According to LDA, Y$_{2}$CuIn (space group Fm$\bar{3}$m) has a computed bandgap energy of 0.00 eV.
Experimentally, LuCoC2 (Amm2) has a = 3.421, b = 4.488, c = 5.989 Å (295 K, powder X-ray diffraction, on the paper's own axes). According to r²SCAN, LuCoC$_{2}$ (space group Amm2) has a lattice constant a of 3.435 Å, a b of 4.443 Å, a c-axis length of 5.910 Å, a crystal density of 9.498 g/cm³, an average nearest-neighbour interatomic distance of 1.806 Å and a shortest bond length from C to its first coordination sphere of 1.376 Å.
According to r2SCAN-L, MnIrCoGe (space group F$\bar{4}$3m) (at 12 GPa) has a DOS near E$_{F}$ (about ±0.2 eV) of 0.249 states/eV per atom, an avg. Fermi velocity v$_{F}$ of 6.156 10⁵ m/s, a spin polarization near E$_{F}$ of 98.34 % and a largest local spin magnetic moment μ$_{spin}$ of 3.360 μ_B.
At the GGA-PBEsol level, La$_{2}$PtPdP$_{2}$ (space group P$\bar{6}$m2) shows a bulk elastic modulus of 120 GPa.
At the HSE level, Ga$_{2}$Al$_{2}$P$_{3}$Sb (space group Cm) shows a mean atomic volume of 22.4 Å^3/atom.
At the QSGW level, Mg$_{2}$GaBiO$_{6}$ (space group R3) (-1.5% biaxial strain in the (10-10) plane) shows a computed minimum direct band gap of 4.140 eV.
At the PET-OMat-S (machine-learned potential) level, BaSrNb2O6 (space group Fm-3m) shows a frequency of the lowest Γ-point optical mode (negative values denote imaginary frequencies) of 65.25 1/cm.
At the vdW-DF2 level, Ni$_{6}$InSb (space group P$\bar{6}$m2) shows a DOS near E$_{F}$ (about ±0.2 eV) of 0.879 states/eV per atom.
At the Stillinger-Weber (force field) level, Hg3Zn2Se5 (space group R3m) shows a single-crystal elastic constant C44 of 17.63 GPa, a VRH Poisson's ratio of 0.332, a speed of sound (longitudinal, polycrystalline) of 3.463 km s⁻¹, a transverse sound velocity v$_{t}$ of the polycrystalline aggregate of 1.739 km s⁻¹ and a Debye temperature from elastic constants of 196.4 K.
According to PET-MAD-S 1.6 (machine-learned potential), Ta2Cs2TeSSe4 (space group P1) (on the lattice of Cs2V2TeSSe4) has a frequency of the lowest Γ-point optical mode (negative values denote imaginary frequencies) of 40.55 1/cm.
According to r²SCAN, CdZnSeTe (space group P3m1) (-4.5% biaxial strain in the (0001) plane, other dimensions held) has a frequency of the lowest Γ-point optical mode (negative values denote imaginary frequencies) of 13.08 1/cm.
At the HISS level, Pb2Cd2S3Te (space group Pm) (+1.5% uniaxial strain along [010]) shows a computed bandgap energy of 1.96 eV.
According to HSE, AuAgIn$_{4}$ (space group P4/mmm) has a mean atomic volume of 24.1 Å^3/atom.
At the GGA-PBEsol level, HfSH$_{2}$ (space group Pmn2$_{1}$) (on the lattice of HfSeH2) (remark: doubtful: the gap is so narrow that the bands may be crossed or inverted) shows a computed minimum direct band gap of 0.285 eV.
At the GGA-PBEsol level, LiSrCuCl$_{6}$ (space group P312) shows a computed bandgap energy of 0.30 eV.
At the r²SCAN level, LuNi$_{2}$Ge$_{2}$ (space group Fmmm) shows a DOS near E$_{F}$ (about ±0.4 eV) of 0.623 states/eV per atom and a frequency of the highest optical mode at Γ in the computed cell of 277.2 1/cm.